Computed values

Compound, Symmetry, System, lab value, Theory, Remark, Result
TiSiO4, No. 65, -, -, PW91+U, -, K0 239 GPa
KNaO8I2, R-3m, -, -, PBEsol, doubtful: the cell is unstable against strain in DFT, second-order elastic constant C11 26.68 GPa; second-order elastic constant C12 6.96 GPa; second-order elastic constant C13 8.35 GPa; second-order elastic constant C33 42.50 GPa; second-order elastic constant C44 -8.67 GPa
ordered Sc0.5Al0.5N, No. 123, shear strain of +4.5% between the [100] and [001] directions, -, HSE06, -, computed lowest direct band-gap energy E_dir 1.683 eV
Ta2NbSi6, No. 21, biaxially strained by +1.6% in the (100) plane, -, revTPSS, -, cell volume per atom 14.7 Å3/atom
LuCu2Tl, No. 225, -, -, PBEsol, -, second-order elastic constant C44 57.76 GPa; VRH Poisson's ratio 0.325; longitudinal wave velocity of the polycrystalline aggregate 3.526 km/s; isotropic aggregate VS 1.796 km/s; ΘD (elastic) 232.7 K
Ba2SrTi3O9, No. 6, -, -, r²SCAN, -, shortest Ba–neighbor distance in the first coordination shell 2.779 Å
wurtzite ZnO, P63mc, -0.75% uniaxial strain along [11-20], "unstrained ZnO (P63mc): highest zone-centre phonon = 551.7 cm⁻¹ (single crystal, 10 K, inelastic neutron scattering)", Tersoff (force field), without LO-TO splitting, maximum zone-center phonon frequency (no LO-TO splitting) 674 1/cm
TiSnS3Se, No. 156, -, -, r²SCAN, doubtful: it includes the strain energy of another functional's geometry, ΔEf -0.68 eV atom⁻¹
Bi2Te3, R-3m, -, volume = 33.87 Å³/atom (diffraction), PET-MAD-S 1.6+D3(BJ) (machine-learned potential), -, cell volume per atom 35.0 Å3/atom
LiInBr2I2, P2/m, "+2% biaxial strain in the (100) plane, other dimensions held", -, PBE+D3(BJ), -, average nearest-neighbour interatomic distance 2.791 Å; shortest I–neighbor distance in the first coordination shell 2.968 Å; longest I bond length in the first coordination shell 2.969 Å
V2MoReSeS7, -, free-standing 2D crystal, -, HSEsol, -, total magnetic moment per atom 0.08 μB/atom
Mn3GeC2, No. 194, -, -, PBE, -, maximum local spin moment 2.140 Bohr magnetons
BiSbSTe2, No. 160, -, -, HSE06@PBE, -, computed band gap Eg 0.19 eV
InAl2AsBi2, No. 8, -, -, PBE, -, cell volume per atom 31.5 Å3/atom
V5B2Si, No. 140, -2% uniaxial strain parallel to [110], -, PBE, -, computed band gap Eg 0.00 eV
ordered Mg3P1.5As0.5, No. 166, -, -, PBE, -, average electron effective mass 0.30 m₀
rock-salt AgCl, No. 225, -, volume = 21.33 Å³/atom (diffraction), CHGNet 0.3.0 (machine-learned potential), -, cell volume per atom 22.1 Å3/atom
TiSiC2, No. 186, -, -, SevenNet-0 (machine-learned potential), -, cell volume per atom 11.8 Å3/atom
CsTlF3, No. 225, biaxially strained by +1% in the (001) plane, -, HSE06@PBE, -, computed lowest direct band-gap energy E_dir 3.410 eV
Ga2AlAs3, No. 44, biaxially strained by -2% in the (001) plane, -, GLLB-SC, -, computed lowest direct band-gap energy E_dir 1.821 eV
AuAlTi2O6, No. 25, at p = 10 GPa, -, PBE, doubtful, harmonic mean of the directional hole effective masses 2.155 m₀
wurtzite AlP, No. 186, shear strain of +3.38% between the [11-20] and [0001] directions, -, PBEsol, -, average nearest-neighbour interatomic distance 2.360 Å; shortest P–neighbor distance in the first coordination shell 2.360 Å; longest P bond length in the first coordination shell 2.377 Å
ordered CsPbCl1.5I0.5Br, No. 25, biaxially strained by +1% in the (001) plane, -, PBEsol0, -, computed band gap Eg 2.95 eV
ordered AlP0.75As0.25, No. 38, "under biaxial strain of -3.6% in the (001) plane, other dimensions fixed", -, PET-OMat-S (machine-learned potential), -, E(ε) − E(0) 33.12 meV per atom; mean in-plane stress (negative in compression) -7.378 GPa
Si3Ge2Sn, No. 156, biaxially strained by +2.4% in the (10-10) plane, -, GFN1-xTB (tight binding), -, E(ε) − E(0) 11.19 meV per atom; mean in-plane stress (negative in compression) 2.958 GPa
LiSbO2, No. 51, -, -, PET-OMAD-S+D3(BJ) (machine-learned potential), doubtful: it relaxed to a cell whose proportions differ from the given one's by over 8%, cell volume per atom 12.1 Å3/atom
PbSi5N8, I-4, -, -, PBE0@PBE, -, computed lowest direct band-gap energy E_dir 4.271 eV
Cs2PtCl6, No. 225, -, -, PBE, -, low-frequency dielectric constant 6.1
full-Heusler NbFe2Al, Fm-3m, +0.75% biaxial strain in the (001) plane, -, PET-OMat-S (machine-learned potential), without LO-TO splitting, maximum zone-center phonon frequency (no LO-TO splitting) 333 1/cm
Ti2SiSn, P-6m2, -, -, rev-vdW-DF2, doubtful: it includes the strain energy of another functional's geometry, ΔEf -0.27 eV atom⁻¹
PdHgPb4, No. 97, -, -, PET-OMat-S (machine-learned potential), -, cell volume per atom 27.4 Å3/atom
YAl2Ge2, No. 164, -, volume = 20.52 Å³/atom (diffraction), PET-MAD-S 1.6 (machine-learned potential), -, cell volume per atom 20.7 Å3/atom